Calculated properties

Cr2OSe (#166) was studied in PBEsol (remark: not the ground state), where its net magnetic moment equals 1.87 μB/atom. Within PBE+U, NiBaP2O7 (#2) is found to have a net magnetic moment of 0.18 μB/atom. A sheet of VNbS4 (-2% uniaxial strain along a shortest lattice vector) was studied in LDA, where its net magnetic moment equals 0.00 μB/atom. Within PBEsol, VSrEuO4 (#107) (uniaxial strain ∥ [100]: +1%) is found to have a net magnetic moment of 1.11 μB/atom. A 2D slab of PbTiPBr (lattice fixed to that of ZrPbPBr) was studied in LDA, where its net magnetic moment equals 0.00 μB/atom. Within PBEsol, CoMnB2 (#119) is found to have a net magnetic moment of 0.35 μB/atom. In the lab, Co0.5Mn0.5B (alloy, Pnma) shows a saturation moment per atom of 0.4245 μB (VSM). Within r2SCAN, CrBa3O4F (#140) is found to have a net magnetic moment of 0.00 μB/atom. SbFeO3 (#160) (uniaxial strain ∥ [0001]: -0.75%) was studied in r2SCAN+rVV10, where its net magnetic moment equals 0.00 μB/atom. Within LDA, FeScLa2O6 (#123) (under an applied pressure of 9 GPa) is found to have a net magnetic moment of 0.21 μB/atom. AuCoMn2 (#123) (+5.4% shear deformation between [110] and [001]) was studied in PBEsol (remark: not the ground state), where its net magnetic moment equals 2.20 μB/atom. FeCSe3 (#167) was studied in r2SCAN, where its net magnetic moment equals 0.38 μB/atom. Within PBE, GaCd2Tb (#225) is found to have a net magnetic moment of 1.63 μB/atom. Within SCAN, Fe4Mn (#139) is found to have a net magnetic moment of 2.78 μB/atom. NiKCs2F6 (#225) was studied in PBE+U, where its net magnetic moment equals 0.30 μB/atom. A 2D slab of MnI2 (lattice fixed to that of MgI2) was studied in PBEsol, where its net magnetic moment equals 1.67 μB/atom. Within rSCAN, VMo3S4Se4 (#156) (biaxial ε∥ = +1%, (0001) plane) is found to have a net magnetic moment of 0.08 μB/atom.